rutile TiO2 (P42/mnm): theory against experiment

Highest zone-center phonon (calculated without LO-TO splitting)
- lab: 826 cm⁻¹ (rutile, Raman-active B2g mode)
- lab: 24.78 THz, or 826.6 cm⁻¹ (rutile, B2g mode, Raman scattering)
- calculated, r2SCAN+rVV10: 820 cm⁻¹
- calculated, PET-OMAD-S+D3(BJ) (machine-learned potential): 799.3 cm⁻¹
- calculated, r2SCANh: 829 cm⁻¹
- calculated, r2SCAN+D3(BJ): 821 cm⁻¹
- calculated, DFT-LDA: 816 cm⁻¹
- calculated, PET-OMat-S (machine-learned potential): 769 cm⁻¹
- calculated, PET-OMAD-S (machine-learned potential): 779.2 cm⁻¹
- calculated, DFT (PBEsol): 793.9 cm⁻¹
- calculated, r2SCAN+D3(BJ)-ATM: 818.4 cm⁻¹
- calculated, WC: 802.6 cm⁻¹
- calculated, GFN1-xTB (tight binding): 668.3 cm⁻¹
- calculated, DFT (r2SCAN): 811.6 cm⁻¹
- calculated, TPSS: 793.7 cm⁻¹
- calculated, AM05: 788.3 cm⁻¹

Transverse speed of sound
- lab: 5.4 km/s (rutile, single crystal)
- lab: 5.138 km/s (rutile, single crystal, 298 K, Hill average from single-crystal constants, ultrasonic pulse)
- lab: 5.04 km/s (rutile, isotropic polycrystalline average)
- lab: 5.15 km/s (rutile, polycrystal)
- calculated, DFT (r2SCAN): 5.307 km/s
- calculated, PET-MAD-S 1.6 (machine-learned potential): 5.268 km/s
- calculated, PBE0: 5.439 km/s
- calculated, DFT (PBE): 5.133 km/s
- calculated, PET-OMAD-S (machine-learned potential): 4.496 km/s
- calculated, CHGNet 0.3.0 (machine-learned potential): 4.694 km/s
- calculated, LDA+U: 5.091 km/s
- calculated, SCAN: 5.06 km/s
- calculated, RPBE: 5.116 km/s
- calculated, DFT (PBEsol): 5.118 km/s
- calculated, DFT-LDA: 5.039 km/s
- calculated, hybrid DFT (HSE06): 5.431 km/s
- calculated, SevenNet-l3i5 (machine-learned potential): 4.928 km/s
- calculated, MACE-MPA-0+D3(BJ) (machine-learned potential): 4.865 km/s

Volume
- lab: 10.38 Å³/atom (diffraction)
- lab: 10.40 Å³/atom (diffraction)
- lab: 10.41 Å³/atom (diffraction)
- calculated, r2SCAN+D3(BJ)-ATM: 10.35 Å³/atom
- calculated, r2SCAN+D4: 10.33 Å³/atom
- calculated, vdW-DF: 10.94 Å³/atom
- calculated, rev-vdW-DF2: 10.51 Å³/atom
- calculated, BEEF-vdW: 10.73 Å³/atom
- calculated, PBE0: 10.29 Å³/atom
- calculated, B3LYP: 10.54 Å³/atom
- calculated, DFT (r2SCAN): 10.4 Å³/atom
- calculated, hybrid DFT (HSE06): 10.3 Å³/atom
- calculated, DFT-LDA: 10.09 Å³/atom
- calculated, HSE12s: 10.15 Å³/atom
- calculated, vdW-DF-C09: 10.38 Å³/atom
- calculated, DFT (PBE): 10.67 Å³/atom
- calculated, r2SCAN+D3: 10.32 Å³/atom

C11
- lab: 273 GPa (rutile, single crystal, 293 K)
- lab: 271.4 GPa (rutile, single crystal, 298 K, adiabatic)
- lab: 280 GPa (rutile, single crystal)
- calculated, hybrid DFT (HSE06): 302 GPa
- calculated, DFT (PBEsol): 278 GPa
- calculated, DFT-LDA: 293.1 GPa
- calculated, PBE0: 303.9 GPa
- calculated, revPBE+D3: 262 GPa
- calculated, rVV10: 260 GPa
- calculated, DFT (PBE): 258 GPa
- calculated, CHGNet 0.3.0 (machine-learned potential): 246.1 GPa
- calculated, PBE+D3: 268 GPa
- calculated, DFT (r2SCAN): 290.8 GPa
- calculated, SevenNet-l3i5 (machine-learned potential): 261.4 GPa
- calculated, vdW-DF2: 247 GPa
- calculated, B3LYP: 286 GPa
- calculated, r2SCAN+rVV10: 294 GPa

Bulk modulus
- lab: 222 GPa (rutile, isothermal, K' fixed at 4, high-pressure compression)
- lab: 206 GPa (rutile)
- lab: 224 GPa (rutile)
- lab: 216 GPa (rutile)
- calculated, DFT-LDA: 246 GPa
- calculated, PBE0: 242 GPa
- calculated, LDA+U: 240.9 GPa
- calculated, MS2: 230 GPa
- calculated, r2SCAN0: 259 GPa
- calculated, rigid-ion Morse (force field): 226.9 GPa
- calculated, GFN1-xTB (tight binding): 145.4 GPa
- calculated, revPBE+D3: 219 GPa
- calculated, hybrid DFT (HSE06): 241 GPa
- calculated, PET-OMAD-S (machine-learned potential): 217.8 GPa
- calculated, DFT (PBEsol): 227.3 GPa
- calculated, HSE06+D3: 255 GPa
- calculated, vdW-DF-cx: 225 GPa
- calculated, DFT (PBE): 207.9 GPa

C12
- lab: 178 GPa (rutile, single crystal, 298 K, adiabatic)
- calculated, AM05: 186 GPa
- calculated, PBE0: 196 GPa
- calculated, hybrid DFT (HSE06): 195 GPa
- calculated, DFT-LDA: 222.5 GPa
- calculated, LAK: 201 GPa
- calculated, revPBE+D3: 197 GPa
- calculated, DFT (PBE): 169.1 GPa
- calculated, GFN1-xTB (tight binding): 104 GPa
- calculated, r2SCANh: 205 GPa
- calculated, BLYP: 152 GPa
- calculated, DFT (r2SCAN): 198.2 GPa
- calculated, DFT (PBEsol): 197.6 GPa
- calculated, B3LYP: 177 GPa
- calculated, RPBE: 144 GPa